Calculated properties

Within HSEsol, zircon GdVO₄ is found to have an incompressibility of 141 GPa. When it is measured, the bulk modulus is 114.6 GPa (powder, ultrasonic measurements). Within B3LYP, Cu6Sn5 (C2/c) is found to have a heat of formation of 0.09 eV atom⁻¹. Experiment gives Cu6Sn5 (C2/c) a formation enthalpy of -77.4 kJ/mol (η', 298 K).